When α-BeO (+2% strain along the [11-20] axis, no transverse cell relaxation) is calculated with Tersoff (force field), the energy relative to the unstrained cell is 4.209 meV/atom and the uniaxial stress, positive in tension is 9.009 GPa.

We ran r²SCAN0 on Rb<sub>2</sub>HfIBr<sub>5</sub> (I4mm, #107) and found that its calculated smallest direct gap is 4.729 eV.

We ran hybrid DFT (HSE06) on CSi2 (P2/m) and found that its volume is 13 Å³/atom.

We ran hybrid DFT (HSE06) on Ca<sub>2</sub>GeS<sub>3</sub> (P-3m1, #164) and found that its calculated smallest direct gap is 2.547 eV and its hole mass (harmonic mean over directions) is 0.742 m_e.

We ran HSEsol on CaZn<sub>2</sub>AlSi (Imm2, #44) and found that its elastic Debye temperature is 459.2 K.

We ran optB86b-vdW on MgHfPtZn (F-43m, #216) ((001) plane strained biaxially by -0.75%) and found that its density of states within about 0.2 eV of the Fermi level is 0.458 states/eV per atom, its mean Fermi velocity is 4.323 10⁵ m/s, its energy relative to the unstrained cell is 0.558 meV/atom and its mean in-plane stress, positive in tension is -0.713 GPa.

We ran PBEsol+D3 on wurtzite AlP (P6<sub>3</sub>mc, #186) and found that its volume is 20 Å³/atom.

When rhombohedral BaO$_{8}$Se$_{2}$Sr (R$\bar{3}$) is calculated with DFT (r2SCAN), the formation energy is -1.8 eV/atom.

We ran PET-OMAD-S (machine-learned potential) on Sc2BiSbO8 (Cmmm) (remark: without LO-TO splitting) and found that its highest zone-center phonon frequency is 705 cm-1.

When NiPtPb<sub>2</sub> (P-3m1, #164) is calculated with hybrid DFT (HSE06), the volume is 20 Å³/atom.

We ran PET-OMAD-S (machine-learned potential) on LuWN<sub>3</sub> (P2<sub>1</sub>/m, #11) and found that its bulk modulus is 64 GPa.

We ran DFT (r2SCAN) on Zr<sub>6</sub>MnIn<sub>2</sub> (P-62m, #189) and found that its volume is 22 Å³/atom.

We ran DFT (PBEsol) on Cd<sub>4</sub>Zn<sub>3</sub>S<sub>5</sub>Te<sub>2</sub> (R3m, #160) ((0001) plane strained biaxially by -1%) and found that its lowest optical phonon at the zone centre (negative if imaginary) is 16.00 cm⁻¹.

We ran DFT (r2SCAN) on Ga2AsBi (I-42d) and found that its density is 6.514 g/cm³, its mean distance to the nearest neighbour is 2.542 Å, its lattice constant a is 6.016 Å, its lattice constant c is 11.93 Å and its mean distance from the Ga site to its 4 nearest neighbours is 2.603 Å.

We ran DFT (PBEsol) on HfCrPt<sub>4</sub> (Pmmm, #47) (remark: not the ground state) and found that its volume is 15 Å³/atom.

We ran hybrid DFT (HSE06) on MgScIrPt (F-43m, #216) and found that its volume is 16 Å³/atom.

We ran SOGGA on AlN (F-43m) and found that its volume is 10 Å³/atom. In experiments on AlN (P63mc), the volume is 10.43 Å³/atom (diffraction).

We ran EV93 on NaLaRuH<sub>6</sub> (F-43m, #216) and found that its mean electronic relative permittivity is 4.963, its long-wavelength refractive index (mean over directions) is 2.228 and its birefringence (extraordinary less ordinary index) is 0.000.

When Sr<sub>2</sub>P<sub>2</sub>O<sub>7</sub> (C2/m, #12) is calculated with DFT (r2SCAN), the calculated band gap is 5.6 eV.

We ran PET-OMat-S (machine-learned potential) on Mn3Si2Al (Cmmm) (on the lattice of Mn3Ga2Al) (remark: without LO-TO splitting) and found that its highest zone-center phonon frequency is 322 cm-1.

When PbMgSeTe (R3m) is calculated with DFT (PBEsol) (remark: doubtful), the mean electronic relative permittivity is 13.21, the mean lattice thermal conductivity at 300 K is 1.389 W/(m K), the lattice thermal conductivity across the c axis at 300 K is 1.275 W/(m K), the lattice thermal conductivity along the c axis at 300 K is 1.617 W/(m K), the mean lattice thermal conductivity at 300 K with a single isotope of each element is 1.395 W/(m K) and the long-wavelength refractive index (mean over directions) is 3.634.

We ran rev-vdW-DF2 on Ba<sub>2</sub>Zn<sub>3</sub>Ag (R-3m, #166) and found that its formation energy is -0.2 eV/atom.

When Mg<sub>4</sub>Bi<sub>2</sub>AsPO<sub>12</sub> (Amm2, #38) (pressure: 6 GPa) is calculated with PET-OMAD-S (machine-learned potential), the volume is 12 Å³/atom.

We ran hybrid DFT (HSE06) on Sr<sub>5</sub>MgS<sub>6</sub> (C2/m, #12) (+2.4% strain along the [010] axis, no transverse cell relaxation) and found that its mean distance to the nearest neighbour is 2.880 Å, its shortest distance from Mg to its first shell of neighbours is 2.765 Å and its longest distance from Mg to its first shell of neighbours is 2.864 Å.

We ran DFT (LDA) on Ba<sub>3</sub>PtAu<sub>2</sub>Sb<sub>3</sub> (R32, #155) (fixed Ba<sub>3</sub>PtAu<sub>2</sub>As<sub>3</sub> cell) and found that its density of states within about 0.2 eV of the Fermi level is 0.203 states/eV per atom.

We ran DFT (LDA) on Ag<sub>2</sub>Ga<sub>2</sub>S<sub>3</sub>Te (C2, #5) ((001) plane strained biaxially by -3%) and found that its volume is 22 Å³/atom.

We ran DFT (r2SCAN) on Ta4WMoAg2 (Amm2) (on the lattice of Ta4WMoRu2) and found that its mean distance to the nearest neighbour is 2.734 Å and its mean distance from the Ag site to its 8 nearest neighbours is 2.805 Å.

When Sc<sub>4</sub>MoAl<sub>3</sub> (I4/mmm, #139) is calculated with DFT (r2SCAN), the density of states within about 0.2 eV of the Fermi level is 0.438 states/eV per atom.

When ordered Mg<sub>0.5</sub>Zn<sub>0.5</sub>O (R3m, #160) ((0001) plane strained biaxially by -2%) is calculated with HSE06@PBE, the calculated band gap is 3.5 eV. When Mg0.5Zn0.5O (alloy) is measured, the band gap is 4.5 eV (film, metastable solid solution).

We ran DFT (r2SCAN) on NbS<sub>2</sub>F<sub>2</sub> (P-1, #2) (pressure: 2 GPa) and found that its calculated band gap is 1.7 eV.

When Au3TaSe4 (P-43m) is calculated with hybrid DFT (HSE06), the volume is 29 Å³/atom.

We ran hybrid DFT (HSE06) on Mo<sub>6</sub>IrPt (Pm-3, #200) (remark: doubtful: it includes the strain energy of another functional's geometry) and found that its formation energy is -0.1 eV/atom.